Simulation summary

| compound | symmetry | case | measured | functional | volume [Å³/atom] |
|---|---|---|---|---|---|
| CoRu2O4 (cobalt ruthenium oxide) | Fd-3m, no. 227 | - | - | PET-OMat-S (machine-learned potential) | 11 |
| MgCd2ZnO4 (magnesium cadmium zinc oxide) | Pm, no. 6 | - | - | PBEsol | 14 |
| BaFI | F-43m | - | BaFI (P4/nmm): volume 28.74 Å³/atom (diffraction) | PBE+D3 | 37 |
| KLaNb2O6 (potassium lanthanum niobium oxide) | P4/mmm, no. 123 | - | - | SevenNet-l3i5 (machine-learned potential) | 14 |
| SnF2 (tin fluoride) | Fm-3m, no. 225 | - | SnF2 (P212121): volume 18.11 Å³/atom (diffraction) | PBE | 17 |
| MnNiSb2S6 | C2, no. 5 | - | - | rev-vdW-DF2 | 20 |
| CuAu-ordered Ga0.5Al0.5N | - | (110)-plane biaxial strain: -1.5% | - | PBE+D3(BJ) | 11 |
| ordered Cd0.5Zn0.5O | Pmc21, no. 26 | +1% uniaxial deformation along [001] | - | RPBE | 15 |